Simulation summary

1. hexagonal SnRb2Ge3O9 in P63/m: r2SCAN volume per atom 15 Å3/atom [experiment: SnRb2Ge3O9 (P-3c1): volume = 14.87 Å³/atom (diffraction)]
2. monoclinic Bi2Y2O7 in P21: r2SCAN volume per atom 15 Å3/atom